Simulation summary

compound  space group  theory  calculated energy gap [eV]  expt.
Th3PaSb5  P63/mcm, No. 193  r²SCAN+rVV10  0.0  -
double perovskite Lu2NiMnO6  -  PBE+U  1.8  band gap = 1.56 eV (UV-visible absorption)
KAsO3  Pbcn  DD-r²SCANH with spin-orbit coupling  7.7  -
Cs2CuAuBr6  I4/mmm, No. 139  HSEsol  0.4  -
KMgFeTe3  Cmcm  r2SCAN meta-GGA  0.9  -
AgInTe2  Pna21, No. 33  HSE06 hybrid DFT  1.1  AgInTe2 (chalcopyrite, I-42d): band gap = 0.95 eV (thermal gap at 0 K)
LuOCl  Pmmn, No. 59  HSE06 hybrid DFT  6.7  -
Al2Se2S  Imm2  HSE06 hybrid DFT  3.2  -
Zr2TiI6  P-1  r²SCAN+rVV10  0.7  -
RbAgPdCl6  R3  HSEsol  1.2  -
KTl2AuO2  Pnnm  HSE06 hybrid DFT  1.1  -
In(OH)3  R3c, No. 161  HSE06 hybrid DFT  4.7  In(OH)3 (cubic, Im-3): band gap = 4.99 eV (powder, UV-vis diffuse reflectance)